DFT results

| Crystal | Space group | System | experiment | Method | Remark | Result |
|---|---|---|---|---|---|---|
| ZnSiO₃ | R32 | Al_Si defect, 25% Al | - | GGA-PBEsol | - | cell parameter a 4.923 Å; c lattice constant 12.95 Å; mean dopant-site bond length (CN = 6) 1.926 Å; per-atom volume change ΔV/V0 1.337 % |
| ordered Sc₀.₅In₀.₅N (110) surface | P4/mmm | 4.5 Å film | - | GGA-PBE | doubtful: it includes the strain energy of another functional's geometry | surface energy per unit area 0.85 J/m² |
| Ba2SrTi3O9 | P3m1 | - | - | GGA-PBEsol | doubtful: it includes the strain energy of another functional's geometry | ΔH_mix relative to BaTiO₃ (R3m) and SrTiO₃ (R3m) 4.464 meV/atom |
| In2PBr | Pmn21 | sheet, 2 layers | - | HSE06@PBE | doubtful: the k-points may have missed a band edge, or a crossing of bands | calculated minimum direct band gap 1.696 eV |
| ordered CdSe₀.₇₅S₀.₂₅ | P4̄3m | - | - | SevenNet-0 (machine-learned potential) | - | mean atomic volume 29.0 Å3/atom |
| YScN₂ | C2/m | C_N defect (next to 2 Sc and 4 Y), 6.25% C | - | GGA-PBEsol | - | cell parameter a 10.96 Å; unit-cell edge length b 3.313 Å; c lattice constant 5.758 Å; mean dopant-site bond length (CN = 6) 2.382 Å; per-atom volume change ΔV/V0 0.643 % |
| BeCo (110) surface | Pm3̄m | 7.3 Å film | - | GGA-PBEsol | - | magnetic moment 0.28 μB/atom |
| TaVO₅ | P2₁/m | ultrathin sheet, 1 layer | - | PBE+D3(BJ) | - | formation energy from the elements -2.46 eV atom⁻¹ |
| alpha-LiSiNO | - | Li_Si× defect, 32-atom cell, from the pure elements | - | PW91 | doubtful: it includes the strain energy of another functional's geometry | E_form 8.90 eV |
| MgMn₆Sn₆ | P6/mmm | - | - | r²SCAN | - | calculated bandgap 0.00 eV |
| ordered Zr₀.₂₅Ti₀.₇₅ (0001) surface | P6₃/mmc | 9.4 Å film | - | r²SCAN | - | density of electronic states g(E) within roughly 0.2 eV on either side of the Fermi level 1.464 states/eV per atom |
| ordered GaTe₀.₅Se₀.₅ | R3m | - | GaTe0.5Se0.5 (alloy, monoclinic, C2/m): band gap 1.8 eV (nanostructure, photoluminescence) | HSE06@PBE | - | calculated minimum direct band gap 0.694 eV |
| BaHgGeSe₄ | Ama2 | - | band gap 2.49 eV (orthorhombic) | HSE06@PBE | - | calculated widest band gap in the vicinity of the Fermi level 2.169 eV; calculated gap between the highest occupied and lowest unoccupied levels 2.169 eV |
| Co₂Cu | P3̄m1 | Fe_Co defect (site 1 of 4), 12.5% Fe | - | GGA-PBEsol | - | density of electronic states g(E) within roughly 0.4 eV on either side of the Fermi level 0.890 states/eV per atom; spin polarisation in the vicinity of the Fermi level -49.86 %; total magnetic moment per cell 13.21 μB; largest local spin magnetic moment μ_spin 2.242 μB |
| TiMn₂Sn (100) surface | Ama2 | 8.8 Å film | - | MACE-MPA-0 (machine-learned potential) | - | surface energy per unit area 1.27 J/m² |
| CrAs | Pnma | (100) surface, 5.6 Å film | - | GGA-PBEsol | doubtful: the cells may differ in a second way, such as a distortion that only some of them made, so their differences needn't come from the stated change | workfunction 5.02 eV |